DFT results

silver (space group R-3m, rhombohedral), +1.5% uniaxial strain along [1-100]
functional: r²SCAN
cell volume per atom: 17.4 Å³ per atom
lab value: unstrained Ag (Fm-3m): volume = 17.06 Å³/atom (diffraction)

SrZn3O4 (space group R-3m, rhombohedral)
functional: rigid-ion Morse (force field)
cell volume per atom: 10.7 Å³ per atom

In3GaSe3S (space group P3m1, trigonal), +2% biaxial strain in the (0001) plane
functional: PBE+D3(BJ)
cell volume per atom: 28.0 Å³ per atom

LiPtF6 (space group R-3, rhombohedral)
functional: MACE-MPA-0 (machine-learned potential)
cell volume per atom: 13.7 Å³ per atom

YLuO3 (space group P6_3/mmc, hexagonal)
functional: MACE-MPA-0 (machine-learned potential)
cell volume per atom: 14.8 Å³ per atom

Pb2CGe (space group P3m1, trigonal)
functional: rev-vdW-DF2
cell volume per atom: 24.1 Å³ per atom

HgMg2STe2 (space group P3m1, trigonal)
functional: GGA-PBE
cell volume per atom: 31.2 Å³ per atom

Ag2FBr (space group Amm2, orthorhombic)
functional: GGA-PBEsol
cell volume per atom: 18.8 Å³ per atom

Hf2ZrGeO8 (space group Pmm2, orthorhombic)
functional: MACE-MPA-0 (machine-learned potential)
cell volume per atom: 11.2 Å³ per atom

rhombohedral antimony (space group R-3m, rhombohedral)
functional: WC
cell volume per atom: 30.4 Å³ per atom
lab value: volume = 30.21 Å³/atom (299 K, diffraction)

strontium digallide (space group P6/mmm, hexagonal)
functional: PET-OMAD-S (machine-learned potential)
cell volume per atom: 25.0 Å³ per atom

CdZnO2 (space group P4/mmm, tetragonal)
functional: rVV10
cell volume per atom: 12.6 Å³ per atom